Nd2W2O9 (P21/c): calculated and measured properties

Volume: calculated: r2SCAN 12.87 Å³/atom | experiment: 12.76 Å³/atom (290 K, diffraction)